crystal	symmetry	case	theory	remark	result	experiment
TiSn2S6	-	sheet	DFT-PBE	-	ionization energy 6.46 eV	-
HgGa₂S₄ (mercury thiogallate)	Aem2, orthorhombic	-	DFT-PBE	doubtful	hole mass (harmonic mean over directions) 0.937 m_e	-
B₂Fe₄RuSi	I4/mcm, tetragonal	-	DFT-PBE	-	lattice constant a 5.633 Å; lattice constant c 10.30 Å	-
CsLaFeTaO6	F-43m	-	DFT-PBEsol	-	density 7.715 g/cm³; mean distance to the nearest neighbour 2.165 Å; lattice constant a 8.044 Å; mean distance from the Cs site to its 12 nearest neighbours 2.844 Å	-
O₃S₃Sc₄	P2/m, monoclinic	-	DFT (r2SCAN)	-	formation energy -2.68 eV/atom	-
MnSi (manganese monosilicide)	P2₁3, cubic	lattice fixed to that of RhSi	DFT-PBE	-	net magnetic moment 0.95 μB/atom	unstrained MnSi (cubic B20, P213): saturation moment per atom 0.2 μB (single crystal, SQUID magnetometry)
F₅MgSb	P2₁/c, monoclinic	(010)-plane biaxial strain: +1.6%	DFT-PBE	-	energy relative to the unstrained cell 0.956 meV/atom; mean in-plane stress, positive in tension 1.042 GPa	-
Pd (palladium)	-	-	DFT (r2SCAN)	-	density of states within about 0.2 eV of the Fermi level 2.077 states/eV per atom; mean Fermi velocity 2.879 10⁵ m/s; Drude plasma energy (mean over directions) 7.285 eV; resistivity times mean free path, ρλ (mean over directions) 4.469 10⁻¹⁶ Ω m²	plasma energy 6.5 eV (crystalline, Drude fit)
CuAu-ordered GaAlN2	P-4m2	+2% biaxial strain in the (001) plane	vdW-DF	-	energy relative to the unstrained cell 6.997 meV/atom; mean in-plane stress, positive in tension 4.668 GPa	-
ordered Ga₀.₂₅Al₀.₇₅N	P4̄m2, tetragonal	(110)-plane biaxial strain: -3.6%	DFT-PBEsol	-	volume 10.3 Å³/atom	-
CoIr₃Sb₄Ti₄	P4̄3m, cubic	-	DFT (LDA)	-	formation energy -0.79 eV/atom	-
B2 MnPd	Pm-3m	-	MACE-MPA-0 (machine-learned potential)	not the ground state; without LO-TO splitting	highest zone-center phonon frequency 184 cm-1	-
GePdW	P4/nmm, tetragonal	-	DFT-PBEsol	-	volume 15.8 Å³/atom	-
LaAlSi2O7	C2	-	MACE-MPA-0+D3(BJ) (machine-learned potential)	without LO-TO splitting	highest zone-center phonon frequency 961 cm-1	-
ordered InP₀.₅As₀.₅	P4̄m2, tetragonal	+2.25% uniaxial deformation along [001]	DFT-PBEsol	without LO-TO splitting	highest zone-center phonon frequency 290 cm-1	-
SiSb	P63/mmc	-	PET-OMat-S (machine-learned potential)	-	formation energy 0.34 eV/atom	-